Calculated properties

formula; symmetry; case; method; remark; result; lab value
cubic perovskite BaMoO₃; Pm-3m, cubic; -; PET-MAD-S 1.6 (machine-learned potential); -; "shear modulus (Hill average) 89.77 GPa; Young's modulus (Hill average) 228.2 GPa; elastic constant C11 290.5 GPa; elastic constant C12 103.8 GPa; elastic constant C44 87.46 GPa; Poisson's ratio (Hill average) 0.271"; shear modulus = 94 GPa (cubic perovskite)
Ge1 Pb1; P6₃mc, hexagonal; under 4.5 GPa; PET-OMAD-S (machine-learned potential); -; volume 28.9 Å³/atom; -
cubic lithium bismuthide; Fm-3m, cubic; -; DFT-PBEsol; -; "shear modulus (Hill average) 23.02 GPa; Young's modulus (Hill average) 55.12 GPa; elastic constant C11 41.80 GPa; elastic constant C12 24.58 GPa; elastic constant C44 43.37 GPa"; -
Cd1 Te2 Zn1; P3m1, trigonal; -; PW91; -; volume 33.5 Å³/atom; -
Al1 In1 Na2 O12 Si4; C2, monoclinic; (001)-plane biaxial strain: +2.4%, cell clamped out of plane; PET-MAD-S 1.6 (machine-learned potential); -; "energy relative to the unstrained cell 9.435 meV/atom; mean in-plane stress, positive in tension 5.367 GPa"; -
SrFeNO2; P4/mmm; -; SevenNet-l3i5 (machine-learned potential); -; volume 11.9 Å³/atom; -
Ag2FeF4; P4122; -; DFT-r2SCAN; -; largest spin moment on one atom 3.800 μB; -
NaCl-type cuprous chloride; -; -; DFT-PBEsol; without LO-TO splitting; highest zone-center phonon frequency 52 cm-1; CuCl (F-43m): highest zone-centre phonon = 166 cm⁻¹ (4.2 K, inelastic neutron scattering)
MoNi; R-3m; -; DFT-PBEsol; -; formation energy 0.20 eV/atom; -
Cd2AsCl; R3m; +0.8% biaxial strain in the (0001) plane; DFT-PBEsol; -; "lattice constant a 4.438 Å; lattice constant c 20.26 Å; density 4.830 g/cm³; mean distance to the nearest neighbour 2.602 Å; shortest distance from As to its first shell of neighbours 2.531 Å; longest distance from As to its first shell of neighbours 2.570 Å"; -
IrPb; R-3m; -; PET-OMAD-S (machine-learned potential); -; elastic Debye temperature 148.2 K; -
Cr1 Li2 Mn2 O7; P-1, triclinic; -; DFT-r2SCAN; -; net magnetic moment 0.67 μB/atom; -
palladium ditelluride; -; sheet; DFT-r2SCAN; -; "lattice constant a 6.082 Å; lattice constant b 6.400 Å; mean distance to the nearest neighbour 2.607 Å; height between the outermost atoms 1.700 Å; shortest distance from Te to its first shell of neighbours 2.607 Å; longest distance from Te to its first shell of neighbours 2.781 Å"; -
GeS; F-43m; at 2 GPa; DFT-PBEsol; -; calculated band gap 0.00 eV; GeS (Pnma) at ambient pressure: band gap = 1.65 eV
InGaN2; P3m1; +1% biaxial strain in the (10-10) plane; PET-MAD-S 1.6 (machine-learned potential); -; lowest optical phonon at the zone centre (negative if imaginary) 110.8 cm⁻¹; -
Ti1 W1 Zn6; P4/mmm, tetragonal; +2% equibiaxial strain in (001); DFT-PBE; -; density of states within about 0.2 eV of the Fermi level 0.368 states/eV per atom; -
Ge1 P8 Si5; Pm, monoclinic; -1.5% equibiaxial strain in (010); PBE+D3; -; calculated band gap 0.00 eV; -
O4 Sr3 V1; Pm-3m, cubic; -; DFT-HSE06; -; net magnetic moment 0.00 μB/atom; -
S1 Se5 Sn5 Te4; P3m1, trigonal; -; optB86b-vdW; doubtful: the average over energy may be far from the value at the Fermi level itself, and can even change the other way; density of states within about 0.4 eV of the Fermi level 0.393 states/eV per atom; -
Mg2 S1 Te1; P3m1, trigonal; +2% equibiaxial strain in (11-20); DFT-PBEsol; -; "lattice constant a 4.322 Å; lattice constant c 7.074 Å; density 3.083 g/cm³; mean distance to the nearest neighbour 2.548 Å; shortest distance from Te to its first shell of neighbours 2.728 Å; longest distance from Te to its first shell of neighbours 2.820 Å"; -
Mg1 O3 Zn2; Imm2, orthorhombic; under 15 GPa; vdW-DF-cx; -; mean electron effective mass 0.25 m_e; -
Fe1 Pd1 Ti1; Imma, orthorhombic; lattice fixed to that of ScFePd; DFT-PBE; doubtful; net magnetic moment 0.41 μB/atom; -
wurtzite indium(III) antimonide; -; -1% equibiaxial strain in (0001); AM05; -; calculated band gap 0.00 eV; unstrained InSb (sphalerite, F-43m): band gap = 0.18 eV (at Γ)
Hg1 S4 Si1 Zn1; I-4, tetragonal; -; MS2; doubtful: it includes the strain energy of another functional's geometry; formation energy -0.56 eV/atom; -
indium monotelluride; C2/m, monoclinic; -; PBE+D3(BJ); -; bulk modulus 31 GPa; InTe (I4/mcm): bulk modulus = 28.7 GPa (high-pressure diffraction)
Ba1 Li4 N2; I4₁/amd, tetragonal; +1% equibiaxial strain in (110); PET-OMat-S (machine-learned potential); -; "energy relative to the unstrained cell 0.756 meV/atom; mean in-plane stress, positive in tension 0.804 GPa"; -
Bi1 Ga1 Ge1 Se4; -; sheet; HSE06@PBE; -; ionization energy 5.61 eV; -
HfTi3O8; Cmmm; +4.5% biaxial strain in the (010) plane, other dimensions held; GFN1-xTB (tight binding); -; "hole mass (harmonic mean over directions) 0.839 m_e; energy relative to the unstrained cell 40.08 meV/atom; mean in-plane stress, positive in tension 12.90 GPa"; -
Ga3 In1 O6; Cm, monoclinic; uniaxially strained by +2.4% along [001]; DFT-PBE; -; volume 12.0 Å³/atom; -
Al6 As5 P1; Cm, monoclinic; -; GFN1-xTB (tight binding); -; "shear modulus (Hill average) 29.27 GPa; Young's modulus (Hill average) 76.80 GPa; Poisson's ratio (Hill average) 0.312; Vickers hardness (empirical estimate) 4.420 GPa; longitudinal speed of sound in a polycrystal 5.425 km/s; transverse speed of sound in a polycrystal 2.837 km/s"; -
La5 O9 Y1; P3m1, trigonal; -0.75% equibiaxial strain in (11-20); PBE0@PBE; -; calculated smallest direct gap 6.525 eV; -
La1 Si2 Zn3; P6/mmm, hexagonal; starting from the P6/mmm structure; SCAN; -; density of states within about 0.4 eV of the Fermi level 0.420 states/eV per atom; -